Calculations on CaZnGe [No. 194] (lattice fixed to that of CaZnSi) with DFT-r2SCAN (remark: doubtful) yield a ρph(300 K) in the ab plane of 76.04 μΩ·cm, a c-axis resistivity due to electron-phonon scattering at room temperature of 149.3 μΩ·cm, a total EPC strength λ of 0.169 and an electronic mean free path at room temperature of 20.93 nm.
Calculations on Pd3Pt [No. 139] with DFT-r2SCAN yield a ρph(300 K) in the ab plane of 12.67 μΩ·cm, a c-axis resistivity due to electron-phonon scattering at room temperature of 14.92 μΩ·cm, a total EPC strength λ of 0.473 and an electronic mean free path at room temperature of 5.458 nm.
With DFT-r2SCAN, we obtain for RuCu4 [No. 139] a ρph(300 K) in the ab plane of 10.79 μΩ·cm, a c-axis resistivity due to electron-phonon scattering at room temperature of 29.04 μΩ·cm, a total EPC strength λ of 0.811 and an electronic mean free path at room temperature of 8.497 nm.
With DFT-r2SCAN, we obtain for Zn2MgAl2 [I4/mmm] a ρph(300 K) in the ab plane of 6.136 μΩ·cm, a c-axis resistivity due to electron-phonon scattering at room temperature of 23.19 μΩ·cm, a total EPC strength λ of 0.398 and an electronic mean free path at room temperature of 15.95 nm.
With DFT-r2SCAN, we obtain for CaMgPtGe2 [No. 119] a ρph(300 K) in the ab plane of 13.70 μΩ·cm, a c-axis resistivity due to electron-phonon scattering at room temperature of 17.71 μΩ·cm, a total EPC strength λ of 0.243 and an electronic mean free path at room temperature of 13.68 nm.
With DFT-r2SCAN, we obtain for Hf2CSe MAX phase a ρph(300 K) in the ab plane of 13.04 μΩ·cm, a c-axis resistivity due to electron-phonon scattering at room temperature of 26.25 μΩ·cm, a total EPC strength λ of 0.149 and an electronic mean free path at room temperature of 21.88 nm.
Calculations on YNb2Al4 [No. 139] with DFT-r2SCAN yield a ρph(300 K) in the ab plane of 28.86 μΩ·cm, a c-axis resistivity due to electron-phonon scattering at room temperature of 20.71 μΩ·cm, a total EPC strength λ of 0.298 and an electronic mean free path at room temperature of 8.213 nm.
Calculations on SrIr2In2 [No. 139] with DFT-r2SCAN yield a ρph(300 K) in the ab plane of 21.06 μΩ·cm, a c-axis resistivity due to electron-phonon scattering at room temperature of 12.20 μΩ·cm, a total EPC strength λ of 0.296 and an electronic mean free path at room temperature of 10.99 nm.
With DFT-r2SCAN, we obtain for Zr5VC6 [No. 164] (lattice fixed to that of Ta5VC6) a ρph(300 K) in the ab plane of 57.96 μΩ·cm, a c-axis resistivity due to electron-phonon scattering at room temperature of 46.00 μΩ·cm, a total EPC strength λ of 0.453 and an electronic mean free path at room temperature of 5.818 nm.
With DFT-r2SCAN, we obtain for SrPtCu4 [No. 187] a ρph(300 K) in the ab plane of 10.30 μΩ·cm, a c-axis resistivity due to electron-phonon scattering at room temperature of 9.139 μΩ·cm, a total EPC strength λ of 0.169 and an electronic mean free path at room temperature of 19.77 nm.
Calculations on Sr2NiCu [No. 160] (lattice fixed to that of Sr2AuCu) with DFT-r2SCAN yield a ρph(300 K) in the ab plane of 15.49 μΩ·cm, a c-axis resistivity due to electron-phonon scattering at room temperature of 17.83 μΩ·cm, a total EPC strength λ of 0.204 and an electronic mean free path at room temperature of 13.13 nm.
Calculations on In [I4/mmm] (+2% uniaxial strain along [001]) with DFT-PBEsol yield a ρph(300 K) in the ab plane of 7.269 μΩ·cm, a c-axis resistivity due to electron-phonon scattering at room temperature of 7.229 μΩ·cm, a total EPC strength λ of 0.829 and an electronic mean free path at room temperature of 10.50 nm. In experiments on unstrained In (I4/mmm), the electron–phonon coupling constant is 0.805 (inversion of superconducting tunnelling spectra). In experiments on unstrained In (tetragonal, I4/mmm), the resistivity is 8.3 μΩ cm (single crystal, in the basal plane, 298 K) and the resistivity is 8 μΩ cm (single crystal, along c, 298 K).
With DFT-r2SCAN, we obtain for TiNbMoAl [P4mm] a ρph(300 K) in the ab plane of 27.68 μΩ·cm, a c-axis resistivity due to electron-phonon scattering at room temperature of 36.76 μΩ·cm, a total EPC strength λ of 0.216 and an electronic mean free path at room temperature of 9.169 nm.
Calculations on Ba2NiCuAs2 [No. 187] with DFT-PBEsol (remark: doubtful) yield a ρph(300 K) in the ab plane of 24.50 μΩ·cm, a c-axis resistivity due to electron-phonon scattering at room temperature of 3083 μΩ·cm, a total EPC strength λ of 0.553 and an electronic mean free path at room temperature of 8.458 nm.
With DFT-r2SCAN, we obtain for CoPtSi4 [No. 123] (9 GPa) a ρph(300 K) in the ab plane of 12.88 μΩ·cm, a c-axis resistivity due to electron-phonon scattering at room temperature of 16.47 μΩ·cm, a total EPC strength λ of 0.366 and an electronic mean free path at room temperature of 12.26 nm.
With DFT-PBEsol, we obtain for Zr2Cu4ZnAl [No. 164] (lattice fixed to that of Zr2Ni4ZnAl) a ρph(300 K) in the ab plane of 25.37 μΩ·cm, a c-axis resistivity due to electron-phonon scattering at room temperature of 67.17 μΩ·cm, a total EPC strength λ of 0.326 and an electronic mean free path at room temperature of 5.432 nm.